Relaxed structures from a DFT study of Pt on Y's site in YOF (R-3m)

They can include metastable forms and reference structures, such as a clean host or a free molecule. Learned potentials proposed many of the starting structures, and made any amorphous part.

A periodic cell (F22O22PtY21, charge +3), relaxed in r2SCAN with forces of up to 0.26 eV/Å left:
66
Lattice="7.5924 -6.5752 0 -7.5924 -2.1917 6.2998 -1.8981 -7.6711 -6.2998" pbc="T T T"
F -0.061 -8.763 -5.553
Y 3.72 -13.118 -4.671
Y -1.908 -9.883 -4.639
Y 1.862 -9.868 -4.513
O 1.963 -14.176 -3.911
O 3.794 -11.088 -3.915
O -0.116 -10.928 -3.87
O -1.92 -7.562 -3.895
O 1.84 -7.628 -3.935
O 1.969 -9.881 -2.312
O 5.704 -9.781 -2.312
O -0.004 -13.192 -2.242
O -1.894 -9.381 -2.207
O -0.175 -6.862 -2.197
O -3.604 -6.825 -2.156
Pt -1.892 -7.565 -1.924
Y 5.713 -7.618 -1.774
Y 3.856 -10.886 -1.695
Y -5.755 -7.777 -1.66
Y 0.008 -4.293 -1.697
Y -3.932 -11.001 -1.629
Y 0.134 -11.014 -1.633
Y 1.983 -7.748 -1.639
F -1.858 -5.495 -0.944
F 2.039 -12.087 -0.771
F -1.919 -11.831 -0.844
F 1.774 -5.526 -0.77
F -7.598 -8.813 -0.664
F 3.82 -8.783 -0.65
F 0.008 -2.188 -0.683
F -5.752 -12.031 -0.646
F -4.06 -8.976 -0.558
F 0.286 -8.979 -0.559
F -1.875 -7.699 0.205
F -1.885 -14.188 0.631
F 0.025 -11.206 0.718
F 5.745 -7.652 0.7
F -5.755 -7.615 0.703
F -3.666 -4.378 0.705
F -0.051 -4.365 0.688
F 3.687 -4.372 0.693
F -3.823 -11.113 0.811
F 2.009 -7.585 0.758
Y -7.542 -8.744 1.647
Y -3.806 -8.796 1.724
Y 0.027 -8.772 1.696
Y -1.892 -12.069 1.759
Y 3.816 -8.755 1.765
Y -5.663 -5.509 1.754
Y -1.894 -5.458 1.783
Y 1.871 -5.481 1.794
O 1.903 -9.883 2.234
O -1.878 -9.814 2.215
O -3.744 -6.628 2.256
O -0.043 -6.585 2.26
O -7.597 -6.701 2.422
O -1.796 -3.231 2.433
O -3.796 -8.799 4.028
O 0.007 -8.747 3.999
O -5.68 -5.477 3.991
O -1.949 -5.485 4.031
O -3.862 -2.221 3.971
Y -0.033 -6.57 4.546
Y -5.725 -3.296 4.529
Y -3.826 -6.61 4.551
F -1.928 -7.65 5.633

A periodic cell (F22O22PtY21, charge +2, atomic moments summing to 0.9 μB), relaxed in r2SCAN with forces of up to 0.19 eV/Å left:
66
Lattice="7.5924 -6.5752 0 -7.5924 -2.1917 6.2998 -1.8981 -7.6711 -6.2998" pbc="T T T"
F -0.063 -8.775 -5.568
Y 3.722 -13.123 -4.655
Y -1.874 -9.9 -4.604
Y 1.88 -9.879 -4.527
O 3.786 -11.051 -3.964
O 1.85 -7.644 -3.963
O 1.967 -14.19 -3.907
O -0.032 -10.951 -3.897
O -1.979 -7.638 -3.949
O 5.694 -9.785 -2.355
O -0.014 -13.198 -2.251
O 1.979 -9.884 -2.314
O -1.712 -9.546 -2.2
O -0.228 -6.913 -2.203
O -3.616 -6.651 -2.146
Pt -1.977 -7.652 -1.982
Y 5.699 -7.631 -1.771
Y -3.893 -10.999 -1.661
Y 0.114 -10.981 -1.651
Y 3.861 -10.906 -1.69
Y -5.733 -7.737 -1.672
Y 1.95 -7.75 -1.67
Y -0.023 -4.319 -1.679
F 1.988 -12.077 -0.751
F -1.926 -11.913 -0.805
F 1.753 -5.557 -0.847
F -5.719 -12.029 -0.654
F 3.813 -8.791 -0.665
F -0.011 -2.22 -0.677
F -4 -8.934 -0.623
F -7.57 -8.805 -0.65
F -1.852 -5.175 -0.601
F 0.372 -9.001 -0.493
F -1.902 -7.661 0.125
F -1.884 -14.22 0.64
F 0.009 -11.199 0.732
F 5.722 -7.666 0.684
F -5.749 -7.634 0.707
F 3.683 -4.405 0.661
F 0.099 -4.35 0.742
F -3.811 -11.062 0.777
F 2.031 -7.568 0.759
F -3.807 -4.35 0.773
Y -1.897 -12.075 1.738
Y -7.571 -8.775 1.676
Y -3.817 -8.794 1.71
Y 0.022 -8.765 1.714
Y -1.903 -5.447 1.726
Y 3.81 -8.752 1.763
Y -5.682 -5.504 1.764
Y 1.886 -5.483 1.802
O -1.883 -9.802 2.209
O -3.749 -6.626 2.246
O 1.871 -9.863 2.276
O -0.059 -6.589 2.257
O -7.598 -6.716 2.425
O -1.806 -3.251 2.391
O -3.793 -8.8 4.011
O -0.005 -8.746 4.032
O -5.689 -5.472 4
O -1.952 -5.485 4.024
O -3.846 -2.221 3.98
Y -3.826 -6.61 4.535
Y -0.043 -6.564 4.549
Y -5.722 -3.291 4.544
F -1.937 -7.65 5.639

A periodic cell (F44O44PtY43, charge +3), relaxed in r2SCAN:
132
Lattice="-1.8981 -1.0959 12.5995 -11.3886 2.1917 -6.2998 3.7962 -10.9587 -6.2998" pbc="T T T"
O -7.58 -8.77 -10.265
O -7.584 -4.31 -8.636
O -5.988 -7.863 -8.508
Pt -7.582 -8.769 -8.311
Y -3.666 -8.875 -7.968
Y -5.718 -5.357 -7.974
F -3.941 -6.684 -7.176
F -1.858 -9.902 -6.984
F -9.46 -3.242 -6.996
F -7.581 -6.306 -6.949
F -7.568 -8.772 -6.204
F -1.954 -5.555 -5.68
F 0.024 -8.794 -5.634
F -3.689 -8.727 -5.6
F -9.544 -5.419 -5.604
F -5.598 -5.449 -5.612
F -7.641 -2.135 -5.563
F -9.52 1.12 -5.612
Y 1.866 -9.829 -4.712
Y -5.643 -9.877 -4.632
Y -3.778 -6.587 -4.57
Y 0.007 -6.587 -4.565
Y -7.56 -6.538 -4.628
Y -5.664 -3.286 -4.551
Y -7.573 -0.011 -4.553
Y -1.869 -9.867 -4.533
Y -9.472 -3.284 -4.524
O -5.719 -7.704 -4.098
O -1.846 -7.682 -3.989
O -7.572 -4.385 -4.026
O -3.766 -4.396 -3.993
O -5.663 -1.105 -4.014
O 1.911 -7.754 -3.948
O -9.569 -1.05 -3.904
O -5.676 -9.859 -2.332
O -1.901 -9.892 -2.272
O -7.55 -6.579 -2.322
O -3.781 -6.605 -2.331
O 0.032 -6.553 -2.277
O -9.424 -3.303 -2.255
O -5.659 -3.306 -2.285
O -1.874 -3.286 -2.308
O -7.498 -0.061 -2.322
O -3.753 -0.005 -2.306
O 2.222 -10.03 -2.206
O -11.362 0.356 -2.205
Y -9.442 -7.672 -1.81
Y -5.666 -7.679 -1.79
Y 0 -4.374 -1.775
Y -1.87 -1.103 -1.789
Y -1.873 -7.678 -1.738
Y 1.938 -7.531 -1.677
Y -7.542 -4.423 -1.73
Y -3.762 -4.402 -1.733
Y -9.331 -1.15 -1.655
Y -5.608 -1.134 -1.733
F 0.166 -8.852 -0.851
F -7.567 -8.773 -0.717
F -3.781 -8.761 -0.677
F -9.473 -5.528 -0.685
F -5.636 -5.49 -0.668
F -1.894 -5.489 -0.686
F -3.738 -2.2 -0.673
F 0.023 -2.189 -0.698
F -7.515 -2.203 -0.645
F -9.22 0.953 -0.645
F -0.034 -10.915 0.693
F -9.46 -7.735 0.679
F -5.696 -7.688 0.663
F -1.805 -7.7 0.655
F -7.582 -4.461 0.715
F 0.018 -4.379 0.669
F -9.48 -1.172 0.689
F -5.592 -1.078 0.74
F -1.839 -1.074 0.688
F -3.727 -4.358 0.751
Y -7.515 -8.742 1.588
Y 0.017 -2.262 1.593
Y -3.774 -8.78 1.735
Y 0.032 -8.768 1.715
Y -9.469 -5.476 1.729
Y -5.666 -5.488 1.744
Y -11.38 -2.19 1.704
Y -7.572 -2.2 1.744
Y -3.78 -2.2 1.746
Y -1.874 -5.496 1.754
O 1.984 -9.887 2.196
O -11.367 0.065 2.193
O -1.889 -9.857 2.279
O -3.778 -6.605 2.278
O 0.014 -6.551 2.319
O -9.478 -3.288 2.277
O -5.69 -3.308 2.274
O -7.571 0.002 2.266
O -5.76 -9.82 2.382
O -7.574 -6.681 2.374
O -1.789 -3.252 2.385
O -3.68 0.053 2.39
O -11.399 -2.151 3.941
O -3.757 -8.807 4.02
O 0.054 -8.78 3.954
O -5.697 -5.472 4.022
O -1.924 -5.508 4.028
O -7.593 -2.175 4.007
O -3.853 -2.234 3.977
Y -1.85 -9.866 4.53
Y -9.501 -3.225 4.544
Y -11.373 0.025 4.483
Y -3.801 -6.621 4.555
Y 0.025 -6.589 4.562
Y -5.728 -3.299 4.563
Y -2.011 -3.349 4.63
Y -3.877 -0.09 4.634
Y -7.613 0.012 4.561
F 0.017 -4.237 5.441
F 0.034 -10.954 5.596
F -1.847 -7.699 5.612
F -7.644 -4.363 5.618
F -3.801 -4.4 5.609
F -2.107 -1.236 5.636
F -9.522 -1.071 5.609
F -5.704 -1.104 5.628
F 0.036 -6.557 6.97
F -1.873 -3.366 6.984
F -5.695 -3.315 6.966
F -7.644 0.011 7.016
Y -3.797 -4.404 8.022
Y -5.687 -1.103 8.029
Y -1.907 -1.112 7.961
O -3.777 -2.204 8.541
O -1.903 -5.518 8.557
O -1.885 -1.096 10.264

A periodic cell (F44O44PtY43, charge -1), relaxed in r2SCAN:
132
Lattice="-1.8981 -1.0959 12.5995 -11.3886 2.1917 -6.2998 3.7962 -10.9587 -6.2998" pbc="T T T"
O -7.571 -8.782 -10.328
Pt -6.742 -9.26 -8.596
O -5.617 -7.589 -8.608
O -7.577 -4.356 -8.619
Y -3.742 -8.773 -8.038
Y -5.734 -5.467 -8.006
F -1.876 -9.868 -6.979
F -3.771 -6.584 -6.974
F -9.47 -3.294 -6.967
F -7.578 -6.391 -6.906
F -3.786 -8.78 -5.618
F 0.01 -8.777 -5.592
F -9.528 -5.481 -5.573
F -5.626 -5.469 -5.582
F -1.883 -5.478 -5.599
F -7.571 -2.2 -5.607
F -9.473 1.082 -5.615
F -7.584 -8.772 -5.428
Y -7.585 -6.618 -4.602
Y -3.772 -6.578 -4.553
Y -9.473 -3.327 -4.568
Y -5.678 -3.301 -4.554
Y -7.586 -0.008 -4.552
Y -1.894 -9.878 -4.546
Y 1.874 -9.855 -4.493
Y -5.716 -9.85 -4.541
Y 0.019 -6.588 -4.546
O -5.649 -7.66 -3.985
O -1.885 -7.683 -3.999
O 1.926 -7.638 -4.034
O -7.572 -4.401 -4.01
O -3.768 -4.383 -3.983
O -9.468 -1.142 -4.019
O -5.683 -1.104 -3.999
O 1.704 -9.759 -2.352
O -5.687 -9.865 -2.276
O -1.891 -9.875 -2.28
O -7.579 -6.598 -2.287
O -3.766 -6.578 -2.271
O 0.015 -6.592 -2.276
O -9.474 -3.317 -2.29
O -5.677 -3.302 -2.281
O -1.874 -3.292 -2.273
O -11.423 -0.108 -2.313
O -7.563 -0.017 -2.273
O -3.781 -0.012 -2.283
Y -9.487 -7.68 -1.729
Y -5.672 -7.669 -1.736
Y -1.869 -7.691 -1.722
Y 1.932 -7.724 -1.72
Y -7.576 -4.415 -1.742
Y -3.771 -4.394 -1.723
Y 0.019 -4.412 -1.729
Y -9.458 -1.147 -1.746
Y -5.673 -1.112 -1.73
Y -1.873 -1.093 -1.732
F -7.57 -8.774 -0.676
F -3.785 -8.776 -0.674
F -9.48 -5.496 -0.683
F -5.684 -5.49 -0.683
F -1.882 -5.485 -0.667
F -7.589 -2.214 -0.697
F -3.776 -2.199 -0.678
F 0.02 -2.21 -0.679
F -0.039 -8.753 -0.619
F -9.49 1.094 -0.619
F -0.031 -10.937 0.727
F -9.473 -7.707 0.699
F -5.676 -7.67 0.687
F -1.916 -7.663 0.714
F -7.585 -4.386 0.674
F -3.799 -4.4 0.689
F 0.009 -4.403 0.69
F -9.476 -1.093 0.675
F -5.712 -1.113 0.669
F -1.859 -1.098 0.696
Y -3.77 -8.769 1.742
Y -7.538 -8.747 1.701
Y -9.48 -5.478 1.728
Y 0.009 -2.256 1.701
Y -11.38 -2.202 1.738
Y -7.594 -2.189 1.734
Y -3.798 -2.204 1.732
Y -0.001 -8.77 1.753
Y -5.695 -5.478 1.751
Y -1.904 -5.486 1.759
O -5.651 -9.863 2.282
O -1.9 -9.868 2.318
O 1.877 -9.856 2.316
O -7.58 -6.571 2.28
O -3.803 -6.578 2.313
O -0.011 -6.57 2.315
O -9.481 -3.279 2.283
O -5.707 -3.296 2.286
O -1.901 -3.304 2.281
O -11.377 -0.038 2.314
O -7.592 -0.004 2.302
O -3.823 -0.046 2.263
O -3.777 -8.769 4.022
O -0.003 -8.763 4.033
O -5.699 -5.478 4.024
O -1.909 -5.478 4.033
O -11.378 -2.21 4.023
O -7.589 -2.196 4.011
O -3.819 -2.222 3.982
Y -1.879 -9.872 4.586
Y -3.802 -6.572 4.584
Y -0.006 -6.574 4.578
Y -9.485 -3.294 4.567
Y -5.697 -3.289 4.568
Y -1.933 -3.26 4.593
Y -11.378 -0.015 4.567
Y -7.575 -0.007 4.572
Y -3.745 -0.008 4.583
F 0.006 -10.965 5.613
F -1.898 -7.678 5.632
F -7.593 -4.384 5.629
F -3.804 -4.381 5.636
F 0.022 -4.392 5.611
F -9.476 -1.102 5.625
F -5.693 -1.119 5.63
F -2.054 -1.199 5.692
F 0.007 -6.565 6.977
F -5.688 -3.3 7.002
F -1.876 -3.347 7.015
F -7.574 -0.009 6.992
Y -5.676 -1.101 8.041
Y -1.866 -1.082 7.999
Y -3.775 -4.385 8.054
O -1.885 -5.501 8.611
O -3.78 -2.198 8.598
O -1.876 -1.103 10.319

A periodic cell (F44O44PtY43, charge -3), relaxed in r2SCAN:
132
Lattice="-1.8981 -1.0959 12.5995 -11.3886 2.1917 -6.2998 3.7962 -10.9587 -6.2998" pbc="T T T"
O -7.6 -8.884 -10.981
O -7.594 -4.26 -8.709
O -5.575 -7.646 -8.583
Pt -7.598 -7.704 -8.52
Y -3.82 -8.801 -8.017
Y -5.794 -5.481 -8.028
F -1.907 -9.888 -6.978
F -3.754 -6.583 -6.966
F -9.468 -3.277 -6.977
F -7.595 -5.545 -6.553
F -9.327 1.004 -5.709
F -0.009 -8.784 -5.621
F -3.749 -8.729 -5.569
F -1.89 -5.477 -5.583
F -7.556 -2.211 -5.623
F -7.603 -8.722 -5.464
F -5.501 -5.467 -5.532
Y -1.88 -9.875 -4.552
Y -5.726 -9.837 -4.622
Y -7.61 -6.591 -4.563
Y -9.499 -3.3 -4.561
Y -5.693 -3.321 -4.575
Y -7.58 -0.013 -4.585
Y 1.962 -9.891 -4.548
Y -3.766 -6.58 -4.542
Y 0.019 -6.593 -4.538
O -9.443 -1.118 -4.057
O -5.676 -7.653 -3.987
O -1.863 -7.687 -3.976
O 1.88 -7.653 -4.025
O -7.607 -4.384 -3.986
O -3.758 -4.368 -3.963
O -5.669 -1.123 -4.023
O -11.403 -0.194 -2.397
O -5.701 -9.859 -2.301
O -1.91 -9.882 -2.287
O 1.765 -9.847 -2.272
O -7.607 -6.583 -2.284
O -3.779 -6.589 -2.269
O 0.012 -6.578 -2.262
O -9.514 -3.273 -2.299
O -5.717 -3.315 -2.311
O -1.884 -3.287 -2.27
O -7.565 -0.022 -2.333
O -3.798 -0.012 -2.282
Y -5.705 -1.12 -1.758
Y -9.536 -1.041 -1.76
Y -9.512 -7.675 -1.732
Y -5.698 -7.677 -1.734
Y -1.868 -7.691 -1.715
Y 1.993 -7.673 -1.718
Y -7.622 -4.378 -1.743
Y -3.797 -4.389 -1.73
Y 0.012 -4.398 -1.726
Y -1.886 -1.097 -1.724
F -7.602 -8.765 -0.696
F -3.802 -8.785 -0.683
F -0.06 -8.783 -0.662
F -5.713 -5.49 -0.701
F -1.901 -5.486 -0.673
F -9.518 -5.431 -0.742
F -3.876 -2.251 -0.74
F -7.589 -2.192 -0.698
F 0.003 -2.205 -0.709
F -9.324 1.012 -0.619
F -9.502 -7.549 0.618
F -2.08 -1.18 0.592
F -0.06 -10.925 0.731
F -5.697 -7.683 0.673
F -1.936 -7.674 0.709
F -7.613 -4.38 0.653
F -3.83 -4.422 0.669
F -0.007 -4.416 0.678
F -9.511 -1.116 0.683
F -5.704 -1.102 0.672
F 1.695 -7.661 0.775
Y -7.675 -8.79 1.742
Y -9.5 -5.483 1.713
Y -5.726 -5.503 1.739
Y -11.391 -2.187 1.731
Y -7.609 -2.185 1.707
Y -3.827 -2.205 1.716
Y -0.007 -2.241 1.719
Y -3.838 -8.785 1.756
Y -0.047 -8.758 1.759
Y -1.94 -5.479 1.76
O -5.703 -9.883 2.29
O -1.941 -9.877 2.316
O 1.853 -9.847 2.31
O -7.592 -6.553 2.258
O -3.825 -6.593 2.309
O -0.06 -6.549 2.334
O -5.729 -3.314 2.262
O -1.966 -3.312 2.25
O -9.494 -3.241 2.251
O -11.392 -0.01 2.285
O -7.601 0.005 2.272
O -3.808 -0.024 2.295
O -3.804 -8.777 4.023
O -0.037 -8.761 4.028
O -5.713 -5.485 4.009
O -1.942 -5.471 4.031
O -11.387 -2.186 4.016
O -7.571 -2.192 3.975
O -3.842 -2.222 3.971
Y -9.48 -3.268 4.54
Y -5.702 -3.31 4.547
Y -7.599 -0.002 4.539
Y -1.919 -9.87 4.582
Y -3.835 -6.579 4.583
Y -0.03 -6.546 4.572
Y -1.88 -3.239 4.553
Y -11.392 0.01 4.568
Y -3.79 -0.042 4.581
F -0.003 -10.961 5.602
F -1.922 -7.673 5.631
F -7.598 -4.377 5.607
F -3.825 -4.39 5.637
F -0.015 -4.412 5.649
F -9.408 -1.125 5.56
F -5.704 -1.123 5.627
F -2.09 -1.205 5.699
F -0.017 -6.577 6.988
F -5.696 -3.309 6.987
F -1.895 -3.341 7.018
F -7.582 -0.006 6.981
Y -3.783 -4.382 8.048
Y -5.691 -1.106 8.041
Y -1.878 -1.072 7.989
O -1.894 -5.494 8.616
O -3.796 -2.193 8.585
O -1.896 -1.096 10.297

A periodic cell (F44O44PtY43, charge -2, atomic moments summing to 0.9 μB), relaxed in r2SCAN:
132
Lattice="-1.8981 -1.0959 12.5995 -11.3886 2.1917 -6.2998 3.7962 -10.9587 -6.2998" pbc="T T T"
O -7.598 -8.825 -10.63
Pt -7.595 -7.831 -8.628
O -5.556 -7.658 -8.607
O -7.595 -4.329 -8.629
Y -3.805 -8.817 -8.02
Y -5.729 -5.487 -8.041
F -1.898 -9.885 -6.975
F -3.775 -6.569 -6.97
F -9.481 -3.295 -6.978
F -7.59 -6.176 -6.736
F -9.416 1.052 -5.659
F -0.015 -8.773 -5.615
F -3.755 -8.731 -5.582
F -9.604 -5.458 -5.558
F -5.583 -5.456 -5.557
F -1.89 -5.477 -5.593
F -7.566 -2.216 -5.628
F -7.598 -8.736 -5.46
Y -1.902 -9.871 -4.552
Y 1.887 -9.869 -4.578
Y -5.724 -9.846 -4.611
Y -3.777 -6.573 -4.55
Y -9.494 -3.299 -4.553
Y -5.686 -3.311 -4.565
Y -7.574 -0.015 -4.584
Y -7.598 -6.609 -4.54
Y 0.002 -6.58 -4.546
O -5.666 -7.656 -3.981
O -1.88 -7.678 -3.98
O 1.875 -7.662 -4.021
O -7.597 -4.395 -4.005
O -3.767 -4.375 -3.976
O -9.436 -1.118 -4.045
O -5.668 -1.119 -4.017
O -11.393 -0.227 -2.374
O -5.7 -9.865 -2.295
O -1.91 -9.878 -2.283
O 1.755 -9.853 -2.297
O -7.598 -6.585 -2.264
O -3.782 -6.58 -2.271
O 0.007 -6.577 -2.269
O -9.499 -3.287 -2.291
O -5.701 -3.306 -2.298
O -1.889 -3.288 -2.277
O -7.554 -0.024 -2.329
O -3.793 -0.006 -2.286
Y -9.506 -7.67 -1.726
Y -5.689 -7.68 -1.73
Y -1.882 -7.686 -1.717
Y 1.931 -7.679 -1.73
Y -7.608 -4.381 -1.736
Y -3.792 -4.388 -1.725
Y 0.005 -4.39 -1.715
Y -9.519 -1.055 -1.741
Y -5.695 -1.113 -1.747
Y -1.888 -1.099 -1.731
F -7.593 -8.775 -0.686
F -3.798 -8.777 -0.681
F -0.031 -8.766 -0.668
F -9.507 -5.457 -0.701
F -5.701 -5.486 -0.693
F -1.896 -5.484 -0.672
F -7.587 -2.195 -0.691
F -3.828 -2.22 -0.713
F -0.001 -2.198 -0.694
F -9.317 0.996 -0.617
F -9.492 -7.615 0.648
F -1.983 -1.131 0.637
F -0.048 -10.926 0.722
F -5.692 -7.677 0.678
F -1.919 -7.672 0.702
F -7.606 -4.386 0.668
F -3.822 -4.407 0.672
F -0.001 -4.407 0.693
F -9.506 -1.136 0.708
F -5.71 -1.105 0.676
Y -7.592 -8.773 1.713
Y -3.81 -8.779 1.749
Y -9.497 -5.497 1.735
Y -5.706 -5.487 1.731
Y -11.39 -2.202 1.74
Y -7.608 -2.193 1.719
Y -3.818 -2.202 1.719
Y -0.024 -8.756 1.752
Y -1.922 -5.478 1.756
Y -0.002 -2.245 1.764
O -5.678 -9.883 2.272
O -1.922 -9.867 2.313
O 1.86 -9.845 2.319
O -7.58 -6.561 2.269
O -3.813 -6.587 2.302
O -0.036 -6.561 2.323
O -9.492 -3.286 2.285
O -5.722 -3.306 2.273
O -1.957 -3.308 2.255
O -11.391 -0.022 2.297
O -7.603 0 2.281
O -3.821 -0.018 2.281
O -3.799 -8.774 4.022
O -0.027 -8.761 4.028
O -5.704 -5.484 4.006
O -1.922 -5.479 4.026
O -11.387 -2.2 4.021
O -7.585 -2.195 3.992
O -3.839 -2.217 3.974
Y -1.914 -9.867 4.576
Y -3.815 -6.577 4.576
Y -0.016 -6.555 4.578
Y -9.483 -3.285 4.56
Y -5.699 -3.305 4.556
Y -1.88 -3.247 4.565
Y -3.795 -0.051 4.584
Y -11.392 -0.002 4.567
Y -7.599 -0.004 4.551
F -0.007 -10.956 5.615
F -1.915 -7.673 5.631
F -7.592 -4.394 5.608
F -3.815 -4.39 5.631
F -9.455 -1.113 5.588
F -5.701 -1.122 5.622
F -0.008 -4.425 5.662
F -2.082 -1.202 5.69
F -0.013 -6.59 7.001
F -5.692 -3.305 6.987
F -1.891 -3.338 7.021
F -7.573 -0.009 6.974
Y -3.784 -4.379 8.043
Y -5.687 -1.103 8.039
Y -1.875 -1.077 7.995
O -1.899 -5.493 8.619
O -3.792 -2.192 8.589
O -1.897 -1.094 10.308

A periodic cell (F44O44PtY43, atomic moments summing to 1 μB), relaxed in r2SCAN with forces of up to 0.15 eV/Å left:
132
Lattice="-1.8981 -1.0959 12.5995 -11.3886 2.1917 -6.2998 3.7962 -10.9587 -6.2998" pbc="T T T"
O -7.568 -8.785 -10.301
O -5.691 -7.669 -8.603
O -7.569 -4.355 -8.627
Pt -6.822 -9.216 -8.521
Y -3.685 -8.786 -8.006
Y -5.733 -5.437 -8.006
F -1.866 -9.872 -6.989
F -3.803 -6.612 -7.025
F -9.47 -3.289 -6.973
F -7.563 -6.404 -6.924
F -3.776 -8.787 -5.628
F 0.014 -8.781 -5.599
F -9.521 -5.474 -5.583
F -5.613 -5.467 -5.6
F -1.903 -5.485 -5.629
F -7.596 -2.18 -5.592
F -9.487 1.09 -5.616
F -7.58 -8.773 -5.444
Y -7.581 -6.62 -4.616
Y -3.769 -6.574 -4.559
Y 0.016 -6.589 -4.564
Y -9.473 -3.326 -4.572
Y -5.678 -3.301 -4.556
Y -1.892 -9.882 -4.545
Y -5.711 -9.849 -4.535
Y 1.858 -9.843 -4.503
Y -7.593 -0.006 -4.548
O -5.643 -7.659 -3.998
O -1.882 -7.685 -4.009
O 1.929 -7.628 -4.047
O -7.571 -4.404 -4.018
O -3.767 -4.383 -3.989
O -9.51 -1.116 -3.984
O -5.694 -1.1 -4.003
O 1.713 -9.758 -2.36
O -5.693 -9.861 -2.281
O -1.888 -9.875 -2.283
O -7.575 -6.605 -2.3
O -3.764 -6.576 -2.283
O 0.016 -6.594 -2.291
O -9.46 -3.33 -2.288
O -5.672 -3.303 -2.284
O -1.871 -3.289 -2.284
O -11.389 -0.01 -2.312
O -7.574 -0.015 -2.263
O -3.779 -0.015 -2.297
Y -9.489 -7.679 -1.753
Y -5.664 -7.665 -1.75
Y -1.873 -1.088 -1.757
Y -1.869 -7.689 -1.731
Y 1.93 -7.715 -1.728
Y -7.561 -4.435 -1.747
Y -3.765 -4.393 -1.73
Y 0.015 -4.419 -1.749
Y -9.42 -1.196 -1.716
Y -5.658 -1.12 -1.736
F -7.572 -8.773 -0.682
F -3.785 -8.776 -0.678
F -9.475 -5.512 -0.684
F -5.675 -5.494 -0.684
F -1.88 -5.482 -0.674
F -7.583 -2.227 -0.699
F -3.764 -2.194 -0.677
F 0.021 -2.208 -0.687
F -0.038 -8.747 -0.628
F -9.492 1.095 -0.609
F -0.027 -10.94 0.708
F -9.479 -7.73 0.695
F -5.681 -7.675 0.676
F -1.925 -7.657 0.714
F -7.58 -4.402 0.68
F -3.79 -4.395 0.698
F 0.009 -4.393 0.675
F -9.468 -1.099 0.665
F -5.714 -1.115 0.662
F -1.843 -1.08 0.69
Y -7.544 -8.728 1.631
Y -0.011 -2.262 1.63
Y -3.775 -8.769 1.739
Y -0.001 -8.768 1.734
Y -9.483 -5.47 1.72
Y -5.693 -5.474 1.748
Y -11.384 -2.204 1.728
Y -7.592 -2.189 1.739
Y -3.805 -2.199 1.729
Y -1.904 -5.49 1.751
O -1.901 -9.867 2.304
O 1.877 -9.855 2.299
O -5.698 -9.843 2.32
O -7.578 -6.601 2.293
O -3.808 -6.58 2.31
O -0.01 -6.561 2.304
O -9.483 -3.28 2.277
O -5.705 -3.294 2.286
O -1.876 -3.289 2.294
O -11.374 -0.039 2.298
O -7.59 -0.005 2.302
O -3.821 -0.048 2.261
O -3.767 -8.776 4.021
O 0.003 -8.757 4.014
O -5.707 -5.473 4.025
O -1.915 -5.476 4.027
O -11.386 -2.21 4.005
O -7.594 -2.196 4.011
O -3.816 -2.226 3.981
Y -11.378 -0.017 4.544
Y -1.86 -9.873 4.572
Y -3.803 -6.574 4.577
Y -0.007 -6.58 4.566
Y -9.494 -3.286 4.562
Y -5.703 -3.282 4.569
Y -1.955 -3.275 4.592
Y -7.58 -0.003 4.57
Y -3.746 -0.005 4.581
F 0.006 -10.961 5.589
F -1.891 -7.68 5.62
F -7.613 -4.388 5.623
F -3.797 -4.374 5.62
F 0.029 -4.354 5.559
F -9.491 -1.099 5.624
F -5.708 -1.114 5.628
F -2.026 -1.205 5.671
F 0.013 -6.544 6.95
F -1.869 -3.358 6.995
F -5.697 -3.304 6.992
F -7.608 0.002 7.005
Y -3.778 -4.385 8.044
Y -5.681 -1.101 8.029
Y -1.864 -1.082 7.981
O -1.889 -5.508 8.593
O -3.78 -2.197 8.577
O -1.871 -1.102 10.303
